First-principles data

trigonal PtSe₆SnZr [P3m1]
functional: rev-vdW-DF2
E_f: -0.69 eV atom⁻¹

Ta3V3In2 [I4mm]
functional: MACE-MPA-0 (machine-learned potential)
E_f: 0.07 eV atom⁻¹

orthorhombic RhSn₂ [Cmce], biaxially strained by +2% in the (010) plane
functional: HSE12
theoretical band gap E_g: 0.00 eV
experiment: unstrained RhSn2 (C16, I4/mcm): band gap 0 eV (a metal, no gap)

rhombohedral CaCrF₆ [R3̄m]
functional: optB88-vdW+U
net magnetization: 0.25 μB/atom

rhombohedral ordered Mg₀.₈Hg₀.₂Te [R3̄m]
functional: vdW-DF3-opt1
theoretical band gap E_g: 0.00 eV

tetragonal Au₄In₃Mn [I4/mmm]
functional: OFR2
remark: doubtful: it includes the strain energy of another functional's geometry
E_f: -0.11 eV atom⁻¹

trigonal AsN₅Sc₆ [P31m], biaxially strained by -0.5% in the (0001) plane
functional: DD-r²SCANH
theoretical minimum direct band gap: 3.021 eV

orthorhombic CuGeV₂ [Ama2]
functional: SevenNet-0 (machine-learned potential)
Hill shear modulus: 25.00 GPa
modulus of elasticity (Hill average): 71.02 GPa
Poisson's ratio from the Hill-averaged bulk and shear moduli: 0.420
longitudinal acoustic velocity (polycrystalline average): 4.961 km s⁻¹
polycrystalline transverse sound velocity: 1.839 km s⁻¹
θ_D from the mean sound velocity: 261.9 K

TiNb6Ge [Amm2]
functional: r2SCAN
E_f: -0.12 eV atom⁻¹

tetragonal Ca₂O₄Ta [I4/mmm]
functional: r2SCAN
mean density of states in a window of roughly ±0.2 eV centred on E_F: 0.340 states/eV per atom

monoclinic Ba₂La₂O₅ [P2₁/c]
functional: SevenNet-l3i5 (machine-learned potential)
incompressibility: 72 GPa

rhombohedral Al₂Cd₃S₅Se [R3], same cell size and shape as Zn₃Al₂S₅Se
functional: r²SCANh
theoretical band gap E_g: 3.21 eV

rhombohedral Nb₂W₅ [R3̄m], biaxially strained by +1% in the (112̄0) plane
functional: PBEsol
theoretical band gap E_g: 0.00 eV

triclinic S₃V [P1̄]
functional: HSE12s
theoretical band gap E_g: 1.49 eV

tetragonal Ag₂Bi₂O₄Se₂Zr [I4/mmm], biaxially strained by +0.75% in the (001) plane
functional: r2SCAN
cell volume per atom: 16.8 Å^3/atom

SO3 [P-421c], at 1 GPa
functional: rev-vdW-DF2
electron band mass: 0.78 m_e

tetragonal Fe₂Se₄Sr [I4/m], biaxially strained by +1.6% in the (001) plane
functional: PBEsol
ε_zz (z normal to the (001) plane): -0.578 %

VMnFeGa [F-43m]
functional: r2SCAN
remark: doubtful
net magnetization: 1.09 μB/atom
experiment: VMnFeGa (alloy, disordered L2_1-type Heusler, Fe/Mn mixed 50:50, Fm-3m): saturation moment per atom 0.23 μB (5 K, isothermal magnetization)

hexagonal GaHf₄MgN₂ [P6̄m2]
functional: WC
mean density of states in a window of roughly ±0.2 eV centred on E_F: 0.408 states/eV per atom

Rh4CuAl3 [Pmmm], at 1.5 GPa
functional: LDA
mean density of states in a window of roughly ±0.2 eV centred on E_F: 0.419 states/eV per atom

monoclinic O₈ScTa₂V [P2], biaxially strained by +3% in the (001) plane
functional: HSEsol
maximum spin magnetic moment on a single atom: 1.859 μ_B

SiBi4Se7 [P-3m1]
functional: rVV10
incompressibility: 40 GPa

orthorhombic Al₂O₅Pb₂ [Immm]
functional: TPSS
theoretical band gap E_g: 2.13 eV

hexagonal C₃In₃Y [P6₃/mmc]
functional: PET-OMat-S (machine-learned potential)
incompressibility: 106 GPa

MnRhIr6 [Fmmm]
functional: r2SCAN
mean density of states in a window of roughly ±0.2 eV centred on E_F: 0.909 states/eV per atom
degree of spin polarisation around E_F: 4.79 %
maximum spin magnetic moment on a single atom: 3.444 μ_B

tetragonal BFe₃ [I4̄2m]
functional: PET-OMat-S (machine-learned potential)
single-crystal elastic constant C44: 105.5 GPa
Poisson's ratio from the Hill-averaged bulk and shear moduli: 0.249
longitudinal acoustic velocity (polycrystalline average): 6.177 km s⁻¹
polycrystalline transverse sound velocity: 3.571 km s⁻¹
θ_D from the mean sound velocity: 555.4 K
experiment: BFe3 (amorphous): Poisson's ratio 0.32 (293 K)

S₆Sn₂Zr, ultrathin sheet
functional: HSE06
theoretical band gap E_g: 1.88 eV

Sn2Cd3Se4Te [Imm2]
functional: HSE06
theoretical minimum direct band gap: 1.162 eV

TiNbN [P4/nmm]
functional: r2SCAN
mean density of states in a window of roughly ±0.2 eV centred on E_F: 0.410 states/eV per atom
Hill shear modulus: 92.28 GPa
modulus of elasticity (Hill average): 244.0 GPa
single-crystal elastic constant C11: 384.8 GPa
single-crystal elastic constant C12: 173.7 GPa
single-crystal elastic constant C13: 145.6 GPa

rhombohedral La₂NiO₆V [R3̄]
functional: MS-B86bl
remark: not the ground state
net magnetization: 0.30 μB/atom

monoclinic Br₂S₂Zr [C2/m]
functional: r²SCAN+D3(BJ)
orientationally averaged effective hole mass (harmonic average): 2.485 m_e

monoclinic As₂BaO₈Ti [C2/m]
functional: SCAN
median optical excitation energy: 8.644 eV